DFT results

Compound, Symmetry, Functional, Result, lab value
lutetium carbodiimide, No. 191, HSE06, theoretical band gap 3.93 eV, -
CrFe2B2, P4/mbm, PBE, largest atomic moment 1.47 μB; magnetisation 1.02 T; size of the spin polarisation at Fermi level 7 %; lead of parallel spins over the best other order 3 meV per magnetic atom, -
EuIn2P2, No. 194, r2SCAN+rVV10, volume 25.2 Å³ per atom, "volume = 25.40 Å³/atom (90 K, diffraction)"
Si, I-42d, r²SCAN, volume 17.9 Å³ per atom, "Si (Fd-3m): volume = 20.02 Å³/atom (298 K, diffraction)"
SrNp2O6, No. 15, r²SCAN, density 8.91 g/cm³; energy above competing phases 63 meV/atom; cohesive energy 6.41 eV/atom, -
beryllium diphosphate, No. 12, r2SCAN+rVV10, net magnetic moment 0.00 μB per atom, -
FeScO3, No. 194, r2SCAN+U, formation energy -2.79 eV per atom, -
Sr2CuWO6, I4/m, r2SCAN+U, density 6.93 g/cm³, -